Simulation summary

[vdW-DF-cx] orthorhombic germanium selenide, 2D sheet, 1-layer-thick film: E_vac − E_VBM = 4.58 eV; vs measured: GeSe (orthorhombic (GeS-type, Pnma)): ionisation energy = 5.47 eV (photoemission)
[PBE+D3(BJ)] AgAlCl4 (C2/m), sheet, 4 layers: E_vac − E_VBM = 6.47 eV